{"compound": "cubic BAs", "system": "ε_biax = +2.4% in the (111) plane, all other strains zero", "method": "WC", "effective mass of electrons [mₑ]": 0.31}
{"compound": "Ag1 Ca1 F1 Te1", "space_group": "P4/nmm, tetragonal", "method": "DFT (LDA)", "effective mass of electrons [mₑ]": 0.22}
{"compound": "BN", "space_group": "F-43m", "system": "+1% biaxial strain in the (001) plane", "method": "BLYP", "effective mass of electrons [mₑ]": 0.41}
{"compound": "vacancy-ordered double perovskite Rb2SnCl6", "space_group": "Fm-3m", "method": "DFT-PBEsol", "effective mass of electrons [mₑ]": 0.47}
{"compound": "half-Heusler TiCoSb", "space_group": "F-43m", "method": "DFT-PBEsol", "effective mass of electrons [mₑ]": 2.03}
{"compound": "zinc-blende CdTe", "space_group": "F-43m", "system": "+2.4% biaxial strain in the (001) plane, other dimensions held", "method": "DFT-PBEsol", "effective mass of electrons [mₑ]": 0.05, "expt.": "unstrained CdTe (zincblende, F-43m): electron mass = 0.096 m_e (298 K)"}
{"compound": "rock-salt CaSe", "space_group": "Fm-3m", "system": "at 6 GPa", "method": "optB88-vdW", "effective mass of electrons [mₑ]": 0.36}
{"compound": "zinc-blende ZnO", "method": "DFT-PBE", "effective mass of electrons [mₑ]": 0.13, "expt.": "ZnO (P63mc): electron mass = 0.24 mₑ"}